Fe2Mn (Cmcm), +1.2% isotropic strain within the (100) plane by GGA-PBEsol -> volume 10.1 Å³/atom
Sr2Ge3Al (P-6m2) by MACE-MPA-0 (machine-learned potential) -> volume 26.2 Å³/atom
VLaO4 (I41/a) by GGA-PBEsol (remark: without LO-TO splitting) -> top optical phonon 835 cm-1; vs measured: VLaO4 (P21/c): highest zone-centre phonon = 882 cm⁻¹ (single crystal, polarized Raman)
ZnCs2GeCl6 (Fm-3m) by LDA -> bulk modulus 43 GPa
InS (Pnnm) by GGA-PBEsol (remark: doubtful: it relaxed to a cell whose proportions differ from the given one's by over 8%) -> shear modulus (Hill average) 20.98 GPa, Young's modulus (Hill average) 52.28 GPa, Poisson's ratio (Hill average) 0.246, longitudinal speed of sound in a polycrystal 3.423 km/s, transverse speed of sound in a polycrystal 1.987 km/s, elastic Debye temperature 231.0 K
NiScLiSi (F-43m) by MACE-MPA-0+D3(BJ) (machine-learned potential) -> volume 12.7 Å³/atom
Ge7Si3 (Imm2) by HSE06 -> volume 22.0 Å³/atom
CaPtAs (P-6m2) by GGA-PBEsol -> volume 20.8 Å³/atom
Al5Cu4Ru (P4/mmm) by MACE-MPA-0 (machine-learned potential) -> volume 13.3 Å³/atom
LaAg3Zn2 (P6/mmm), on the lattice of LaPt3Zn2 by BEEF-vdW -> calculated band gap 0.00 eV
Ba2CaV2O8 (R-3m) by HSE06+BSE -> binding energy of the lowest direct exciton 1.942 eV, energy of the lowest bright exciton 3.795 eV, refractive index at 589 nm with excitons 2.003
Ca4S3Se (Pm-3m) by GGA-PBEsol -> energy of formation -2.17 eV/atom